* trigonal Pd6GeSi2 [P31m, No. 157], neutral palladium vacancy (11-fold site), 27-atom cell, from the pure elements: GGA-PBEsol formation energy 1.6 eV
* rhombohedral ZnIn2S4 [R3m]: r²SCAN+D4 volume 23 Å³/atom [measured: volume = 22.65 Å³/atom (diffraction)]
* perovskite sodium antimonate, (100) surface plane, 8.2 Å film: r²SCAN E_vac − E_CBM 5.0 eV
* monoclinic ordered Al0.75In0.25P0.5Sb0.5 [Cm, No. 8], (010) surface plane, 6.3 Å film: GGA-PBEsol E_vac − E_VBM 5.1 eV
* tetragonal HfSiS [P4/nmm, No. 129], neutral silicon vacancy, under -1% of biaxial strain in the (001) plane, 24-atom cell, from the pure elements: GGA-PBE (remark: doubtful: it includes the strain energy of another functional's geometry) formation energy 1.9 eV
* trigonal WMo2Hf3N6 [P3, No. 143]: GGA-PBE volume 12 Å³/atom
* cubic W3Ta [Fm-3m, No. 225], neutral tungsten-on-tantalum antisite, 32-atom cell: GGA-PBEsol mean density of states in a window of roughly ±0.4 eV centred on E_F 0.390 states/eV per atom
* trigonal MoHfC2 [P-3m1, No. 164], sodium on the hafnium site, 1 in 9: GGA-PBE substitution energy 3.5 eV